Task: estimate the HSE06 result for AgGa5Te8 (P-42m).
Answer: computed E_gap 1.02 eV

In the lab, Cu2ZnGeS4 (I-4) shows a band gap of 2.11 eV (10 K, optical transmission).
Task: estimate the HSE06+D3 result for kesterite Cu2ZnGeS4 (I-4).
Answer: computed E_gap 2.16 eV

Experimentally, SnWO4 (Pnna) has a band gap of 1.7 eV (α (orthorhombic), indirect, approximate).
Q: What does HSE06 give for SnWO4 (tin tungstate) (Pnna)?
A: The computed E_gap is 2.39 eV.

Q: What does HSE06 give for zircon-type thorium silicate?
A: The computed E_gap is 6.94 eV.